Simulation summary

hybrid DFT (HSE06) predicts that Mn₂O₆RuTi (R3, #146) has a theoretical smallest direct gap of 1.43 eV and a density ρ of 5.41 g/cm^3. r²SCANh gives CuNaNb₂S₄ (P3m1, #156) a theoretical smallest direct gap of 1.08 eV and a density ρ of 4.89 g/cm^3. hybrid DFT (HSE06) predicts that CsNa₄O₃Rb (I4mm, #107) has a theoretical smallest direct gap of 3.38 eV. r²SCANh predicts that O₃RaTi (Cmcm, #63) has a theoretical smallest direct gap of 4.73 eV and a density ρ of 5.71 g/cm^3. r²SCAN+D4 predicts that AsCl₃ (Pnma, #62) has a theoretical smallest direct gap of 4.27 eV. r²SCAN+U predicts that Fe₂O₈PbSi₂ (P3̄, #147) has a theoretical smallest direct gap of 3.25 eV. DFT (PBE) predicts that PtO2 (P-3m1) (no spin) has a theoretical smallest direct gap of 2.03 eV. hybrid DFT (HSE06) gives AlCuLa₂O₆ (R3̄, #148) a theoretical smallest direct gap of 2.52 eV, a density ρ of 6.88 g/cm^3 and an E_hull (compound itself excluded from the hull) of 70 meV atom⁻¹. r²SCAN+U+rVV10 predicts that Fe₃HO₇P (P1, #1) has a theoretical smallest direct gap of 1.53 eV. r²SCANh gives Cl₆ScW (Fm3̄m, #225) a theoretical smallest direct gap of 1.98 eV and a density ρ of 3.11 g/cm^3. r²SCAN+U predicts that NaFe2NbO6 (R3) has a theoretical smallest direct gap of 2.89 eV. HSEsol predicts that FILu₂O₂ (Cmcm, #63) has a theoretical smallest direct gap of 5.45 eV, a theoretical band gap including spin-orbit coupling of 5.22 eV, a density ρ of 7.28 g/cm^3 and an E_hull (compound itself excluded from the hull) of 207 meV atom⁻¹. hybrid DFT (HSE06) predicts that ordered Cs₀.₇₅Rb₀.₂₅I (Im3̄m, #229) has a theoretical smallest direct gap of 4.52 eV. hybrid DFT (HSE06) predicts that KYP2O6 (P-31c) has a theoretical smallest direct gap of 6.51 eV. hybrid DFT (HSE06) gives orthorhombic HfO₃Sr (Pnma, #62) a theoretical smallest direct gap of 5.87 eV, a density ρ of 7.64 g/cm^3 and an E_hull (compound itself excluded from the hull) of -46 meV atom⁻¹. As measured, it has a density of 7.6 g/cm³ (orthorhombic perovskite). As measured, HfO3Sr (Pnma) has a band gap of 6.1 eV (film, spectroscopic ellipsometry). hybrid DFT (HSE06) predicts that La₂LiO₆Os (C2/m, #12) has a theoretical smallest direct gap of 2.60 eV, a density ρ of 7.74 g/cm^3 and an E_hull (compound itself excluded from the hull) of 14 meV atom⁻¹. DFT (r2SCAN) gives scheelite-type BaO₄W (I4₁/a, #88) a theoretical smallest direct gap of 5.28 eV. hybrid DFT (HSE06) gives I₃InSr (Cmcm, #63) a theoretical smallest direct gap of 3.71 eV. r²SCAN+U gives K₈Mo₃Ni₂O₁₆ (P1, #1) a theoretical smallest direct gap of 2.11 eV. hybrid DFT (HSE06) gives Rb₂S₆Sb₂Ti (P3̄, #147) a theoretical smallest direct gap of 1.82 eV. r²SCAN+U gives PbMnO2 (Pnma) a theoretical smallest direct gap of 1.83 eV. DFT (r2SCAN) predicts that Cl₆CrW (Cm, #8) has a theoretical smallest direct gap of 0.87 eV. hybrid DFT (HSE06) gives Cs2ScInI6 (Fm-3m) a theoretical smallest direct gap of 2.55 eV. hybrid DFT (HSE06) gives BiI3-type ErI₃ (remark: 4f levels left out) a theoretical smallest direct gap of 4.01 eV.